Q: What does LDA give for 1T-HfSe2 in P-3m1 (remark: doubtful: the gap is so narrow that the bands may be crossed or inverted)?
A: The calculated Eg (direct) is 1.250 eV.
Experiment gives it a smallest direct gap of 2.02 eV (1T, reflectivity).

Task: estimate the r²SCAN result for trigonal Te ((0001)-plane biaxial strain: +1.6%).
Answer: calculated Eg (direct) 0.481 eV
As measured, unstrained Te (P3121) has a band gap of 0.34 eV (direct).

Q: What does HSE06 give for a freestanding sheet of BiSbSTe2 (biaxial strain ε∥ = -1%)?
A: The calculated Eg (direct) is 1.528 eV.

Q: What does PBEsol give for trirutile-type Li2TiF6 (ε_[100] = -1.5%, uniaxial)?
A: The calculated Eg (direct) is 4.507 eV.

Task: estimate the RPBE result for tetragonal ordered Ge0.5Si2.5N4 in I-4 (ε_[110] = -1.5%, uniaxial).
Answer: calculated Eg (direct) 4.023 eV

Q: What does HSE06 give for LaNbO4 in P-4m2?
A: The calculated Eg (direct) is 3.406 eV.
In experiments on LaNbO4 (monoclinic fergusonite, C2/c), the band gap is 4.35 eV (powder, UV-vis diffuse reflectance).

Task: estimate the HSE06@PBE result for orthorhombic KTlAl2F8 in Cmmm.
Answer: calculated Eg (direct) 7.228 eV

Q: What does HSE06 give for Zn2SeS in P3m1 (-2% uniaxial strain along [11-20])?
A: The calculated Eg (direct) is 2.617 eV.

Q: What does LDA (VWN) give for alpha-MgH2 in P4_2/mnm?
A: The calculated Eg (direct) is 4.278 eV.

Task: estimate the PBE0@PBE result for tetragonal Be3ZnO4 in I-42m.
Answer: calculated Eg (direct) 7.067 eV

Task: estimate the PBE result for ZnTe in F-43m (+1.6% uniaxial strain along [001]).
Answer: calculated Eg (direct) 1.020 eV
Measurements on unstrained ZnTe (F-43m) find a band gap of 2.26 eV (298 K).

Task: estimate the LDA result for tetragonal HfWO5 in I4mm.
Answer: calculated Eg (direct) 1.317 eV

Task: estimate the PBEsol+D3(BJ) result for monoclinic InAlGa2S6 in Cm.
Answer: calculated Eg (direct) 1.507 eV

Task: estimate the LDA result for orthorhombic MgSiN2 in Pna21.
Answer: calculated Eg (direct) 4.774 eV
When MgSiN2 (Pna21) is measured, the smallest direct gap is 6.35 eV (film, optical transmittance).

Task: estimate the r²SCAN result for a freestanding sheet of GeSb2SeTe3 (biaxial strain ε∥ = +1.5%).
Answer: calculated Eg (direct) 0.531 eV

Task: estimate the HSE06@PBE result for monoclinic ordered WS0.5Se1.5 in C2/m (+3% shear, axes [010] and [100]).
Answer: calculated Eg (direct) 1.786 eV

Task: estimate the PBE result for rhombohedral Sn3PtS7Se in R3m (under uniaxial strain of +1% in the [0001] direction, other dimensions fixed).
Answer: calculated Eg (direct) 0.847 eV

Task: estimate the PBE+D3(BJ) result for trigonal In2Ga2SSe3 in P3m1 ((0001)-plane biaxial strain: +2%).
Answer: calculated Eg (direct) 0.292 eV

Q: What does HSE06@PBE give for a freestanding sheet of Sb?
A: The calculated Eg (direct) is 2.212 eV.

Q: What does PBE0@PBE give for 14H-SiC in P3m1?
A: The calculated Eg (direct) is 4.595 eV.
In the lab, SiC (3C, F-43m) shows a smallest direct gap of 6.0 eV (298 K).

Task: estimate the HSE06 result for ScAlO3 in R32.
Answer: calculated Eg (direct) 6.503 eV

Task: estimate the PBE result for InBAl2N4 in Pmm2.
Answer: calculated Eg (direct) 0.857 eV

Q: What does RPBE give for rhombohedral AlBiFe2O6 in R3?
A: The calculated Eg (direct) is 0.777 eV.

Q: What does r2SCAN0 give for tetragonal Pb4SeSTe2 in P4/mmm?
A: The calculated Eg (direct) is 0.984 eV.